DFT results

Crystal  Space group  System  Functional  Remark  Average volume per atom [Å³/atom]  expt.
Ca2Hg3Ge  R-3m  -  PBE  -  25.3  -
NiZnNBr  R3m  -  PBE+D3(BJ)  not the ground state  13.8  -
ScInN2  P4/mmm  -  SCAN  -  12.0  -
Ru2PtAgAl  I4mm  uniaxial [110] strain of +1.5%  MACE-MPA-0 (machine-learned potential)  -  14.9  -
ordered In0.5Ga0.5Se0.5S0.5  P3m1  pressurized to 4 GPa  PET-OMat-S+D3(BJ) (machine-learned potential)  -  23.1  -
ordered Cd0.5Hg0.5Te  P4/mmm  uniaxial [001] strain of -0.75%  LDA  -  26.3  -
Sc2O2Se  I4/mmm  -  PBEsol  -  14.5  -
hexagonal close-packed zinc  -  -  vdW-DF  -  15.4  volume 15.21 Å³/atom (diffraction)
ordered GeS0.25Se0.75  Pm  -  rev-vdW-DF2  -  22.9  -
Cd3S2Te  C2/m  -  PBEsol  -  22.3  -
InSbTeSe  Ima2  -  r2SCAN  -  31.8  -
ordered Hf0.5Zr0.5O2  Pc  biaxial ε_∥ = +0.5%, (001) plane  PET-OMat-S (machine-learned potential)  -  11.5  -